{"formula": "tetragonal K2NbRuO6", "sg": "P4/mmm, tetragonal", "xc": "revTPSS", "computed band gap [eV]": 0.00}
{"formula": "rhombohedral Pb5Se4Te", "sg": "R-3m, rhombohedral", "xc": "HISS", "computed band gap [eV]": 0.94}
{"formula": "orthorhombic ZrTiAu", "sg": "Imma, orthorhombic", "case": "on the lattice of ZrTiIr", "xc": "HSE06", "computed band gap [eV]": 0.00}
{"formula": "4H-tin disulfide", "xc": "rVV10", "computed band gap [eV]": 0.85, "lab value": "band gap = 2.22 eV (4-layer polytype, optical absorption)"}
{"formula": "trigonal InAl2PAs2", "sg": "P3m1, trigonal", "case": "+2% uniaxial strain along [0001], other dimensions held", "xc": "DD-PBE0", "computed band gap [eV]": 1.28}
{"formula": "rhombohedral SrSnTe2", "sg": "R-3m, rhombohedral", "xc": "HSEsol", "computed band gap [eV]": 1.59}
{"formula": "half-Heusler ErPtBi", "case": "-1% biaxial strain in the (001) plane", "xc": "r²SCAN", "computed band gap [eV]": 0.00}
{"formula": "Zr2Ag3", "sg": "P4/nmm", "case": "-2% biaxial strain in the (100) plane", "xc": "PBEsol", "computed band gap [eV]": 0.00}